First-principles data

formula & symmetry & case & functional & remark & result & expt. \\
\hline
ScInN$_2$ & P4/mmm, #123 & - & HSE06 & - & calculated E$_{gap}$ 1.40 eV & - \\
CoTaAg$_2$ & Imm2, #44 & at a pressure of 3 GPa & PBEsol & - & a 3.458 angstrom; cell parameter along the b axis 4.323 angstrom; unit cell dimension c 7.991 angstrom; mass per unit volume 12.66 g cm⁻³; average nearest-neighbor distance 2.548 angstrom; mean distance d$_{avg}$ of the 10 nearest atoms from the Co site 2.705 angstrom & - \\
SnZnSSe & - & sheet, on the lattice of SnCdSSe & LAK & doubtful & EA 3.91 eV & - \\
Mg2Si & Fm-3m & - & AM05 & - & B$_0$ 58 GPa & bulk modulus 55 GPa (Voigt average from measured stiffnesses) \\
Sn3V2O8 & - & sheet, +1.2% biaxial strain in its plane & HSEsol & - & calculated E$_{gap}$ 3.15 eV & - \\
Cd$_6$HgTe$_7$ & R3m, #160 & uniaxial [0001] strain of +3% & PBE & - & a 4.655 angstrom; unit cell dimension c 82.79 angstrom; mass per unit volume 5.669 g cm⁻³; average nearest-neighbor distance 2.879 angstrom; shortest bond length from Te to its first coordination sphere 2.878 angstrom; maximum first-shell bond length around tellurium 2.917 angstrom & - \\
BaPbO$_3$ & Imma, #74 & uniaxial [100] strain of -0.5% & r2SCAN & - & strain energy 0.262 meV atom⁻¹; stress along the uniaxial loading direction (positive for tension) -0.831 GPa & - \\
InAlPAs & Pmm2, #25 & (001) plane strained biaxially by +1.5%, remaining dimensions unchanged & HSE06@PBE & - & calculated E$_{gap}$ 1.64 eV & - \\
Co2PdPtNi2 & P3m1 & +1.6% uniaxial strain along [0001], other dimensions held & SevenNet-0 (machine-learned potential) & - & strain energy 3.567 meV atom⁻¹; stress along the uniaxial loading direction (positive for tension) 5.549 GPa & - \\
Ni$_2$Al$_3$Ge & Fd$\bar{3}$m, #227 & - & PBE & - & magnetization M 0.00 μB per atom & - \\
CeAgCuGe$_2$ & I$\bar{4}$m2, #119 & (001) in-plane biaxial strain of +0.5% & PBE & - & largest single-site spin moment (m$_{max}$) 0.659 μ_B; strain energy 0.404 meV atom⁻¹; average of the two in-plane principal stresses (tension taken as positive) 0.629 GPa & - \\
CdAlGaS$_4$ & I$\bar{4}$, #82 & (110) in-plane biaxial strain of -2% & MACE-MPA-0 (machine-learned potential) & - & strain energy 4.861 meV atom⁻¹; average of the two in-plane principal stresses (tension taken as positive) -1.691 GPa & - \\
Ga$_3$AlN$_4$ & Cm, #8 & - & PBE & - & a 11.77 angstrom; cell parameter along the b axis 3.195 angstrom; unit cell dimension c 5.532 angstrom; mass per unit volume 5.285 g cm⁻³; average nearest-neighbor distance 1.936 angstrom; angle β between the conventional lattice vectors a and c 118.0 deg & - \\
SrCaPt$_3$O$_8$ & R3m, #160 & - & MACE-MPA-0 (machine-learned potential) & - & C44 26.28 GPa; Poisson's ratio from the Hill-averaged bulk and shear moduli 0.352; longitudinal sound speed in the polycrystalline material 4.610 km s⁻¹; transverse wave speed c$_T$ in a polycrystalline solid 2.206 km s⁻¹; Debye temperature from elastic constants 305.5 K & - \\
MgSnN$_2$ & P3m1, #156 & - & LDA & doubtful & lowest ω$_{opt}$(Γ) (< 0 if imaginary) 134.1 1/cm & - \\
Bi$_3$Sb$_5$ & R3m, #160 & (0001) plane strained biaxially by +1.5%, remaining dimensions unchanged & PBEsol & - & strain energy 5.264 meV atom⁻¹; average of the two in-plane principal stresses (tension taken as positive) 1.730 GPa & - \\
cubic perovskite SrZrO$_3$ & - & at a pressure of 4.5 GPa & LDA & - & average volume per atom 13.5 Å^3/atom & SrZrO3 (Pnma) at ambient pressure: volume 13.79 Å³/atom (diffraction) \\
GaB$_3$N$_2$As$_2$ & Imm2, #44 & - & r2SCAN+D3(BJ) & - & formation energy from the elements 0.09 eV/atom & - \\
delta1-MoN & - & - & SevenNet-l3i5 (machine-learned potential) & - & formation energy from the elements -0.34 eV/atom & MoN (phase not stated): formation enthalpy -70 kJ/mol \\
2H-SiC & P6$_3$mc, #186 & initial structure: wurtzite & LDA & doubtful: it includes the strain energy of another functional's geometry & total energy with respect to the P3m1 structure -772.9 meV atom⁻¹ & - \\
SrSc$_2$ZrO$_6$ & P4/mmm, #123 & - & rigid-ion Morse (force field) & - & average volume per atom 13.0 Å^3/atom & - \\
LaTi$_2$TaO$_8$ & I$\bar{4}$m2, #119 & - & PBE & - & average volume per atom 13.4 Å^3/atom & - \\
HfZrO$_4$ & P$\bar{4}$m2, #115 & - & PBEsol & - & low-frequency dielectric constant 55.4 & Hf0.5Zr0.5O2 (ferroelectric orthorhombic, Pca21): static permittivity 40 (film, 10 nm, C-V measurement) \\
SrAl$_2$Si$_2$ & P$\bar{3}$m1, #164 & - & PET-MAD-S 1.6 (machine-learned potential) & - & formation energy from the elements -0.36 eV/atom & - \\
Pt$_3$Ni$_3$GeSi$_2$ & I$\bar{4}$m2, #119 & - & PET-OMat-S (machine-learned potential) & - & lowest ω$_{opt}$(Γ) (< 0 if imaginary) 61.72 1/cm & - \\
In5AlP2As4 & Cm & - & PET-OMAD-S+D3(BJ) (machine-learned potential) & - & formation energy from the elements -0.17 eV/atom & - \\
Fe$_3$CoPt$_2$ & P3m1, #156 & - & MS2 & - & electronic DOS in a window of about ±0.2 eV centered on the Fermi energy 0.869 states/eV per atom; spin polarization around the Fermi energy -59.10 %; largest single-site spin moment (m$_{max}$) 2.914 μ_B & - \\
AgInOSe & I2$_1$2$_1$2$_1$, #24 & - & MACE-MPA-0 (machine-learned potential) & - & average volume per atom 21.6 Å^3/atom & - \\
hexagonal YPO$_4$ & - & - & PBE0 & - & calculated minimum direct band gap 8.075 eV & YPO4 (I41/amd): optical gap 8.55 eV (powder, 7 K, exciton peak in VUV luminescence excitation spectrum) \\
AuScSSe & R3m, #160 & - & SevenNet-l3i5 (machine-learned potential) & doubtful: it relaxed to a cell whose proportions differ from the given one's by over 8% & C44 2.30 GPa & - \\
Nb$_3$C$_2$ & P6$_3$/mmc, #194 & - & PBEsol & - & electronic DOS in a window of about ±0.2 eV centered on the Fermi energy 0.669 states/eV per atom & - \\
MgCdZn$_2$Te$_4$ & Pm, #6 & - & rSCAN & doubtful: it includes the strain energy of another functional's geometry & formation energy from the elements -0.66 eV/atom & - \\